Formula & Space group & Case & Theory & Remark & Result & experimental value \\
\hline
HfVSe4 & P2/m & - & PBE & - & DOS within ~0.2 eV of EF 0.428 states/eV per atom; spin polarisation of the electronic states near the Fermi level 70.15 %; largest local magnetic moment (spin contribution) 1.657 μB & - \\
In3GaP2As2 & Cm & -1% biaxial strain in the (001) plane & PBE & - & volume per atom 26 Å3/atom & - \\
sellaite (MgF2) & - & (001) plane strained biaxially by +1% & PBE & - & static k value 5 & unstrained MgF2 (P42/mnm): static permittivity 5.5 \\
SiO2 & P6322 & - & PBE & - & one-third of the trace of the high-frequency dielectric tensor 2.147; orientationally averaged refractive index in the long-wavelength limit 1.465; birefringence (ne − no) 0.007 & SiO2 (amorphous): electronic permittivity 2.25, refractive index 1.46 (glass); SiO2 (quartz, P3121): size of the birefringence 0.00918 (single crystal, at 550 nm) \\
Ca4ZnO5 & I4/mmm & -1.5% uniaxial strain along [001] & PBE & - & strain energy per atom 1.839 meV/atom; longitudinal stress in uniaxial tension (+) or compression (−) -2.838 GPa & - \\
ordered In0.5GaAl0.5Se3 & #8 & - & PBE & - & hole eff. mass (directional harmonic avg.) 0.816 mₑ & - \\
LaGaSc2O6 & #146 & lattice fixed to that of LaGaAl2O6 & r2SCAN+rVV10 & - & calculated energy gap 5.1 eV & - \\
ordered Hf1.5Ti0.5AlC & #156 & (10-10) plane strained biaxially by +1.5% & PET-MAD-S 1.6 (machine-learned potential) & - & strain energy per atom 6.701 meV/atom; avg. in-plane stress (+ = tension) 4.412 GPa & - \\
Ru7Co & #47 & (001) plane strained biaxially by +2.4% & PBE & - & unit-cell edge length a 2.747 Å; cell parameter along the b axis 3.858 Å; lattice constant c 10.52 Å; density 11.41 g/cc; mean NN distance 2.595 Å; minimum first-shell distance around Co 2.569 Å & - \\
Fe2O3 & #167 & (0001) plane strained biaxially by -4.5% & PBEsol & - & εzz (z normal to the (0001) plane) 5.645 % & - \\
orthorhombic Cd2SnO4 & - & - & PBE & - & density 7.265 g/cc; mean NN distance 2.162 Å; unit-cell edge length a 5.662 Å; cell parameter along the b axis 10.13 Å; lattice constant c 3.248 Å; smallest separation between any tin atom and another atom 2.085 Å & a = 5.546, b = 9.888, c = 3.193 Å (diffraction, on the paper's own axes) \\
TiSi & #221 & - & PET-MAD-S 1.6 (machine-learned potential) & - & volume per atom 15 Å3/atom & - \\
Ba2YCu3O8 & P4/mmm & -3% biaxial strain in the (001) plane & r2SCAN & - & εzz (z normal to the (001) plane) 2.397 % & - \\
Bi2Al2As3I3 & - & two-dimensional structure & HSE06 & doubtful & ionisation energy 5.5 eV & - \\
ordered Hf0.5Ti0.5V2H4 & #82 & under an applied pressure of 4 GPa & PBE & - & volume per atom 8 Å3/atom & - \\
Cs2PbSnBr5Cl & Amm2 & - & HSE06@PBE & - & calculated energy gap 1.3 eV & - \\
MnZn4S5 & P3m1 & - & LDA & - & magnetic moment per atom 0.5 μ_B/atom & - \\
Ge & I4/mmm & - & PET-OMat-S (machine-learned potential) & - & volume per atom 20 Å3/atom & Ge (Fd-3m): volume 22.64 Å³/atom (298 K, diffraction) \\
L12 AuAg3 & - & - & PBE & - & average Fermi velocity 10.48 10⁵ m/s; orientationally averaged unscreened plasma frequency 8.231 eV; ⟨ρλ⟩ (orientational average) 9.771 10⁻¹⁶ Ω m² & - \\
Cd3Hg3Se2Te4 & #156 & - & PBEsol & doubtful & modulus of rigidity (Hill average) 12.05 GPa; VRH Young's modulus 33.13 GPa; elastic stiffness coefficient c11 62.85 GPa; elastic stiffness coefficient c12 39.75 GPa; elastic stiffness coefficient c13 30.38 GPa; elastic stiffness coefficient c33 71.38 GPa & - \\
Sb3AlO4S2 & Amm2 & at 8 GPa & PBEsol & - & calculated energy gap 0.4 eV & - \\
ordered BaZr0.5Ti0.5O3 & #99 & +1% uniaxial deformation along [100] & PET-MAD-S 1.6 (machine-learned potential) & - & minimum optical phonon frequency ω_min at the Γ point (imaginary modes negative) 91.59 cm^-1 & - \\
ordered SrHf0.5Ti0.5O3 & #123 & (001) plane strained biaxially by -1.5% & MACE-MPA-0 (machine-learned potential) & - & strain energy per atom 7.136 meV/atom; avg. in-plane stress (+ = tension) -5.972 GPa & - \\
HfVC & P3m1 & - & PBE & - & magnetic moment per atom 0.2 μ_B/atom & - \\